DFT results

| Formula | Space group | System | Functional | Remark | Result | measured |
|---|---|---|---|---|---|---|
| Ba2OsGaO6 | Fm-3m | - | r2SCAN+D3(BJ) | not the ground state | largest spin moment on one atom 1.355 μB | - |
| TaVO4 | P-4m2 | constrained to the ScTaO4 lattice | r²SCAN | - | largest spin moment on one atom 1.878 μB | - |
| YMn4Pd3O12 | Im-3 | - | PBE+U | - | largest spin moment on one atom 3.750 μB | - |
| stannite copper manganese tin sulfide | - | ε_biax = -0.75% in the (001) plane | HSEsol | - | largest spin moment on one atom 4.141 μB | unstrained Cu2MnSnS4 (I-42m): ordered moment = 4.28 μB (single crystal, for Mn, 2 K, single-crystal neutron diffraction) |
| CoCuF5 | Pnma | - | r²SCAN | - | largest spin moment on one atom 3.160 μB | - |
| La3Co4Ga4 | Immm | - | GGA-PBE | - | largest spin moment on one atom 1.110 μB | - |
| RhGdC2 | P41 | - | PBE+U | - | largest spin moment on one atom 6.890 μB | - |
| ordered Cs0.5Rb0.5MnF4 | P4/nmm | - | r²SCAN | - | largest spin moment on one atom 3.780 μB | - |
| Ba2ZrMoO6 | Fm-3m | -1.2% uniaxial strain along [111] | DFT-LDA | doubtful | largest spin moment on one atom 0.001 μB | - |
| ilmenite (FeTiO3) | - | uniaxial strain ε = +1% along [0001] | PBE+U | - | largest spin moment on one atom 3.590 μB | unstrained FeTiO3 (ilmenite, R-3): ordered moment = 4 μB (for Fe) |
| K2NiF4-type potassium tetrafluoromanganate(II) | - | uniaxial strain ε = +0.75% along [110] | r²SCAN | - | largest spin moment on one atom 4.471 μB | unstrained K2MnF4 (K2NiF4 type, I4/mmm): ordered moment = 4.54 μB (single crystal, for Mn, 4.2 K, neutron scattering) |
| Cu2EuSb2 | P4/nmm | - | PBE+U | - | largest spin moment on one atom 6.730 μB | ordered moment = 7.08 μB (for Eu, 0.4 K, neutron powder diffraction) |
| NiZnTi2O6 | R3 | -2% uniaxial strain along [1-100] | GGA-PBEsol | - | largest spin moment on one atom 1.490 μB; energy relative to the unstrained cell 3.009 meV/atom; uniaxial stress, positive in tension -4.614 GPa | - |
| La3Ir8Ni | P63/mmc | - | GGA-PBE | - | largest spin moment on one atom 0.000 μB | - |
| VBiCs4Cl12 | R-3m | - | GGA-PBE | - | largest spin moment on one atom 0.546 μB | - |
| MnBaSb2 | I4/mmm | - | DFT-LDA | - | largest spin moment on one atom 3.962 μB | ordered moment = 3.95 μB (for Mn, at 4 K, by neutron diffraction, on a single crystal) |